r²SCAN+rVV10 run on BaLa2Mo2N4O3 [I4/mmm] finished: net moment = 0.00 μB per atom
r2SCAN run on L10 NiPd finished: density = 10.63 g/cm³, energy above competing phases = 50 meV/atom, cohesive energy = 4.34 eV/atom, states at Fermi level = 1.29 per eV per atom
r2SCAN run on IrSiTa [Pnma] finished: density = 15.14 g/cm³, cohesive energy = 7.46 eV/atom, states at Fermi level = 0.172 per eV per atom
r2SCAN run on O5SrTi2 [Pmmn] finished: volume = 13.7 Å³ per atom [measured: O5SrTi2 (Cmm2): volume 24.65 Å³/atom (diffraction)]
r2SCAN run on C2FeGd [Amm2] finished: density = 7.76 g/cm³, cohesive energy = 6.21 eV/atom
r²SCAN+U run on LiNiVF7 [C2] finished: largest atomic moment = 1.75 μB, magnetisation = 0.00 T, lead of parallel spins over the best other order = -4.8 meV per magnetic atom
PBE run on MnCo3NiGa3 [R-3m] finished: density = 8.62 g/cm³, energy above competing phases = 24 meV/atom, cohesive energy = 4.20 eV/atom, states at Fermi level = 0.61 per eV per atom
r2SCAN run on Cr2FeO6Ti [R3] finished: density = 5.08 g/cm³, energy above competing phases = 45 meV/atom, cohesive energy = 5.79 eV/atom
PBE run on CsO2Sm [P63/mmc] finished: density = 6.57 g/cm³, energy above competing phases = -30 meV/atom
r2SCAN run on BiLi11O8 [C2/m] finished: energy of formation = -1.86 eV per atom
HSE06 run on AgSiBO4 [R-3m] finished: theoretical band gap = 4.03 eV
HSEsol run on MgS2 [Pa-3] finished: net moment = 0.00 μB per atom